DFT results

We ran PET-OMat-S (machine-learned potential) on the (11-20) surface of YScSe2 in R3m (9.6 Å film) and found that its specific surface energy is 0.83 J/m2.

We ran HSE06 on the (311) surface of PtAg3 in Pm-3m (7.3 Å film) (remark: doubtful: it includes the strain energy of another functional's geometry) and found that its specific surface energy is 1.16 J/m2.

We ran HSE06 on a neutral In-on-Sc antisite (site 1 of 4) in Sc7InN8 in Pmmm (32-atom cell) and found that its calculated largest E$_{g}$ near the Fermi energy is 1.546 eV and its calculated energy separation between the highest filled and lowest empty states is 1.546 eV.

We ran HISS on HfNb$_{6}$MoN$_{8}$ in Pmm2, No. 25 and found that its electronic density of states near the Fermi level (within about 0.4 eV) is 0.130 states/eV per atom.

As measured, NaSbS2 (alloy, Fm-3m) has a smallest direct gap of 2.0 eV (film, optical absorption). When the (001) surface of monoclinic NaSbS2 in C2/c (14.2 Å film) is calculated with HSE06, the calculated direct band gap is 1.434 eV.

We ran PET-OMat-S (machine-learned potential) on neutral $\mathrm{Mg_{Ga}}$ (site 2 of 2) in Mg$_{2}$Ga in P31m, No. 157 (54-atom simulation cell, Ga-rich chemical potentials) and found that its E$_{f}$ is 0.81 eV.

When $\mathrm{Ge_{In}}$ in Zr$_{5}$InPb$_{3}$ in P6$_{3}$/mcm, No. 193 (1/4 substitution) is calculated with HSE06, the substitution energy is -1.53 eV.

When Cl substituting for S (site 1 of 2) in a sheet of TiS2I2 (1 in 12) is calculated with vdW-DF-C09 (remark: doubtful), the EA is 5.07 eV.

When a (100) slab of ordered AlP$_{0.6}$Sb$_{0.4}$ in Imm2, No. 44 (6.1 Å slab) is calculated with r2SCAN, the EA is 5.01 eV.

We ran r2SCAN on Sc2Ni5Cu5 in Pmmm and found that its electronic density of states near the Fermi level (within about 0.4 eV) is 0.690 states/eV per atom.

When Zn substituting for Al (next to 4 As) in Al3As2Sb in Pmn21 (2.78% Zn) is calculated with r2SCAN, the calculated largest E$_{g}$ near the Fermi energy is 1.011 eV and the calculated energy separation between the highest filled and lowest empty states is 0.000 eV.

We ran MACE-MPA-0 (machine-learned potential) on a (010) slab of RuCoNi in Pmm2, No. 25 (5.3 Å slab) and found that its specific surface energy is 2.57 J/m2.

When ordered Hf$_{0.25}$Zr$_{0.75}$InN$_{2}$ in I4mm, No. 107 is calculated with BEEF-vdW, the electronic density of states near the Fermi level (within about 0.4 eV) is 0.186 states/eV per atom.

We ran PBEsol on EuCa$_{2}$Sn$_{4}$ in Immm, No. 71 and found that its electronic density of states near the Fermi level (within about 0.4 eV) is 1.073 states/eV per atom, its electron spin polarization in an energy window around E$_{F}$ is 55.31 % and its largest local magnetic moment (spin contribution) is 6.896 Bohr magnetons.

When a sheet of In3GaSe4 in Cm (1 layer) is calculated with LDA (remark: doubtful), the IP is 5.94 eV.

We ran HSE06 on a (010) slab of Ag$_{2}$MnCr$_{2}$S$_{6}$ in C2/m, No. 12 (10.2 Å slab) and found that its EA is 4.75 eV.